Task: estimate the PBEsol result for a two-dimensional structure of CrWO6.
Answer: calculated VBM–CBM gap 0.88 eV

Task: estimate the HSE06 result for ZrPdCoSi2 in #22 (I-4m2-type ordering).
Answer: calculated VBM–CBM gap 0.00 eV

In the lab, NiLaO3 (R-3c) shows a band gap of 0 eV (a metal, no gap).
Task: estimate the HSE06 result for rhombohedral perovskite NiLaO3.
Answer: calculated VBM–CBM gap 0.00 eV

Measurements on unstrained CaO (Fm-3m) find a band gap of 7.0 eV.
Q: What does HSE06 give for rock-salt CaO in Fm-3m (-2.4% biaxial strain in the (110) plane)?
A: The calculated VBM–CBM gap is 5.20 eV.